Calculated properties

compound & space group & case & functional & remark & result & lab value \\
\hline
Na3As-type Rb3Sb(0001) & - & film thickness 16.7 Å & HSE06@PBE & - & ionisation energy 2.45 eV & Rb3Sb (P63/mmc): ionisation energy 2.2 eV (film, effective photoemission threshold of photocathode) \\
NbWMoS6 & No. 8 & two-dimensional (2D) nanosheet, N = 2 layers & PBE+D3(BJ) & - & work function Φ 5.88 eV & - \\
CaBrCl(110) & No. 10 & film thickness 14.2 Å & PBEsol & - & surface energy per unit area 0.29 J/m^2 & - \\
PbRu3O8 & No. 65 & neutral O_i defect, pure-element reservoirs, 24-atom supercell & optB86b-vdW & doubtful: it includes the strain energy of another functional's geometry & ΔE_f 1.06 eV & - \\
rock-salt CaSe & Fm-3m & (110) surface, 8.4 Å film & LDA & - & E_vac − E_CBM 2.76 eV & CaSe (Fm-3m): electron affinity 2.32 eV (temperature dependence of conductivity and thermionic emission) \\
ordered MoS1.5Se0.5 & No. 11 & two-dimensional (2D) nanosheet, N = 2 layers & r2SCAN+rVV10 & - & ionisation energy 5.89 eV & - \\
InGaPAs & Pmm2 & - & PBE & - & length of lattice vector a 4.111 Å; lattice parameter b 4.138 Å; lattice parameter c 5.880 Å & - \\
Li2PtGa(110) & No. 216 & film thickness 8.5 Å & PBEsol & - & work function Φ 3.90 eV & - \\
ZrMoS4 & No. 59 & two-dimensional (2D) nanosheet, N = 2 layers & PBEsol & - & calculated energy gap 0.00 eV & - \\
rock salt TiN(001) & No. 225 & film thickness 8.5 Å & r2SCAN & - & surface energy per unit area 1.54 J/m^2 & - \\
rock salt PbS & - & neutral Pb_S defect, supercell size: 54 atoms & revTPSS & doubtful: the moment doesn't fit the electron count, so bands are partly filled on this k-mesh & total magnetic moment per cell 1 μB; maximum local spin moment 0.327 μB & - \\
zinc-blende BeSe & F-43m & P substituting for Se, 1 in 27 & PBEsol & - & length of lattice vector a 5.126 Å; mean dopant–neighbour distance over the 4 closest atoms 2.130 Å; relative variation of the volume per atom -0.479 % & - \\
cuprite-type Ag2O(111) & - & film thickness 10.7 Å & HSE06@PBE & - & ionisation energy 5.88 eV & - \\
PbSi3Ge4 & Amm2 & - & PBE & - & length of lattice vector a 4.091 Å; lattice parameter b 8.229 Å; lattice parameter c 11.62 Å & - \\
KNaSe(110) & No. 216 & film thickness 5.2 Å & PBE+D3(BJ) & - & E_vac − E_CBM 0.97 eV & - \\
ZrC & - & slab cut parallel to the (001) plane, around 9 angstroms thick, outermost zirconium swapped out for hafnium & PBE & - & average DOS within approximately ±0.2 eV of the Fermi level 0.158 states/eV per atom & - \\